Computed values

Ru2RhCoAl4 (space group P4/mmm); SevenNet-0 (machine-learned potential); VRH shear modulus G: 56.60 GPa; E_Hill: 152.8 GPa; elastic stiffness constant C11: 234.2 GPa; elastic stiffness constant C12: 135.8 GPa; elastic stiffness constant C13: 139.8 GPa; elastic stiffness constant C33: 224.8 GPa
Ge2Si3C3Sn2 (space group P3m1), neutral Si-on-Ge antisite (3-fold site), 30-atom cell; PBEsol; density of states within about 0.4 eV of the Fermi energy: 0.092 states/eV per atom
MgSnAs2 (space group R3m), (11-20) surface, 6.5 Å film; PBE; mean nearest-neighbor separation: 2.580 angstrom; slab thickness d between the centres of the outermost atoms: 4.996 angstrom; smallest interatomic separation: 2.521 angstrom
MnAl2O4 spinel (space group Fd-3m), neutral Al vacancy, 28-atom cell, from the pure elements; PBEsol; formation energy E_f: 6.87 eV
RuRhAl2 (space group Pm), neutral Al vacancy (site 6 of 6), 24-atom cell; PBE (remark: doubtful); density of states within about 0.4 eV of the Fermi energy: 0.589 states/eV per atom
IrSeTe (space group R3), neutral missing tellurium atom (VTe) (site 1 of 2), supercell of 24 atoms; PBE; average outward relaxation of the first-neighbor shell around the defect: 0.032 angstrom; maximum atomic displacement in the host lattice: 0.200 angstrom
RuIr (space group P-6m2), (11-20) surface, 5.5 Å film; rVV10; calculated VBM–CBM gap: 0.00 eV
bismuth (Bi), (0001)-oriented film, ≈8-Å-thick layer; r2SCAN (remark: doubtful); workfunction: 4.25 eV
Ge5SiN8 (space group Pm), neutral N vacancy (site 6 of 8), 28-atom cell, from the pure elements; PBEsol; formation energy E_f: 2.61 eV
Mg2Zn2S3Se (space group Pmm2); r2SCAN; average distance d_avg from Mg to the 4 nearest atoms: 2.462 angstrom
MoSSe (space group P-6m2), Cl substituting for Se, 1 in 8; rVV10; calculated largest eigenvalue gap in the neighborhood of the Fermi level: 0.625 eV; calculated ε(lowest unoccupied) − ε(highest occupied): 0.000 eV; vs measured: MoSSe (P3m1): band gap = 1.96 eV (film, 1 layer, 13 K, scanning tunnelling spectroscopy)
Ti2NbTa2C5 (space group R3m); PBEsol; density of states within about 0.4 eV of the Fermi energy: 0.301 states/eV per atom
ScAlN2 (space group P4/mmm); PBEsol (remark: doubtful: it includes the strain energy of another functional's geometry); formation energy from the elements: -1.56 eV atom⁻¹
Ga3Al2P5 (space group R3m), (11-20) surface, 3.9 Å film; PBE; EA: 3.73 eV
ZrSn4S10 (space group P-3m1); HSE06@PBE; calculated largest eigenvalue gap in the neighborhood of the Fermi level: 1.863 eV; calculated ε(lowest unoccupied) − ε(highest occupied): 1.863 eV
ScCdInO4 (space group R3m), neutral cadmium self-interstitial (Cd_i), pure-element reservoirs, 28-atom supercell; SevenNet-l3i5 (machine-learned potential); formation energy E_f: 3.40 eV
Pb3SeTe2 (space group P-3m1); HSEsol; calculated direct band gap: 0.897 eV
In4Se3S (space group C2/m), 2D slab, 2 layers thick; MACE-MPA-0+D3(BJ) (machine-learned potential); cleavage energy Ecl: 0.29 J/m2
filled skutterudite LaFe4P12, neutral missing iron atom (VFe), pure-element reservoirs, 34-atom supercell; r2SCAN (remark: doubtful: it includes the strain energy of another functional's geometry); formation energy E_f: 3.74 eV
In2AlAs3 (space group P3m1), (11-20) surface, 4.3 Å thick layer; MACE-MPA-0 (machine-learned potential); surface formation energy: 0.43 J/m2
Sc2InAl2N5 (space group C2/m), (100) surface, 4.4 Å thick layer; LDA (remark: doubtful: it includes the strain energy of another functional's geometry); surface formation energy: 3.29 J/m2
MgZnO2 (space group Amm2), neutral missing oxygen atom (VO) (site 1 of 6), supercell of 24 atoms; HSE06@PBE; calculated largest eigenvalue gap in the neighborhood of the Fermi level: 2.384 eV; calculated ε(lowest unoccupied) − ε(highest occupied): 2.384 eV; vs measured: MgZnO2 (alloy, P63mc): band gap = 4.5 eV (film)
Zn3SO2 (space group Cmc2_1); HSE06@PBE; calculated VBM–CBM gap: 2.84 eV
Si3H, silicon-site antimony (SbSi) (site 2 of 3) in a sheet, substituted fraction x = 1/24; HSE06 (remark: doubtful); workfunction: 3.38 eV